DFT results

Within DFT-PBE, Cs2MnS2 in Ibam is found to have a volume per atom of 34.0 A^3/atom. When it is measured, the volume is 33.54 Å³/atom (diffraction).
Within DFT-PBE, AsBrCuGa in I2_12_12_1 (+1.12% shear strain between [100] and [010]) is found to have an energy relative to the unstrained structure of 0.190 meV/atom.